When MgZn3O4 (P-43m) (under 2 GPa pressure) is calculated with DD-r²SCANH, the computed electronic band gap is 3.91 eV. As measured, MgZn3O4 (alloy, P63mc) has a band gap of 3.83 eV (film, optical absorption).
When MgSiP2 (Pna21) is calculated with r²SCAN, the lowest optical phonon frequency at Γ (imaginary shown as negative) is 98.59 1/cm.
We ran rev-vdW-DF2 on CaPd2PSb (I4mm) and found that its density of electronic states g(E) within roughly 0.2 eV on either side of the Fermi level is 0.378 states/eV per atom.
We ran r²SCAN+rVV10 on CsHSe (Pm) and found that its mean atomic volume is 28.4 Å³ per atom.
When In7P4Sb3 (R3m) is calculated with vdW-DF-cx (remark: doubtful: it includes the strain energy of another functional's geometry), the formation energy from the elements is -0.06 eV per atom.
We ran r²SCAN+SOC on BaPdSi3 (I4mm) and found that its density of electronic states g(E) within roughly 0.2 eV on either side of the Fermi level is 0.365 states/eV per atom.
When CdHgSeTe (R3m) is calculated with GGA-PBEsol, the compression modulus is 46 GPa.
When MgPtNiAl (F-43m) is calculated with HSE, the computed electronic band gap is 0.00 eV.
When AuCl (I41/amd) ((001) in-plane biaxial strain of +3%) is calculated with r²SCAN, the mean atomic volume is 26.7 Å³ per atom.
We ran r²SCAN on SrAl2Se4 (Cccm) and found that its lattice parameter a is 6.222 Å, its b-axis length is 11.03 Å, its c is 11.06 Å, its density is 4.003 g/cm^3 and its mean nearest-neighbor separation is 2.515 Å. In the lab, SrAl2Se4 (Cccm) shows a = 6.27 Å (crystal structure determination, on the paper's own axes).
When InGa4Sb5 (I-4m2) is calculated with GW (G0W0 from HSE06), the computed Eg (direct) is 0.839 eV.
When ZnInF6 (R-3) (+3.6% [0001]/[1-100] shear strain) is calculated with GGA-PBEsol (remark: without LO-TO splitting), the highest Γ-point phonon frequency is 537 1/cm.